compound  symmetry  system  experiment  method  remark  cell volume per atom [Å3/atom]
InGaScAlO₆  #8  under biaxial strain of -1.2% in the (001) plane  -  MACE-MPA-0 (machine-learned potential)  -  12.0
GaAlN₂  #166  under an applied pressure of 12 GPa  -  PET-OMAD-S (machine-learned potential)  -  8.5
sphalerite-type cadmium telluride  -  uniaxial [111] strain of -1%  unstrained CdTe (F-43m): volume 34.01 Å³/atom (diffraction)  bond-order (force field)  -  33.9
Si₂CGe  #8  under biaxial strain of -2% in the (001) plane  -  CHGNet 0.3.0 (machine-learned potential)  doubtful: it relaxed to a cell whose proportions differ from the given one's by over 8%  14.6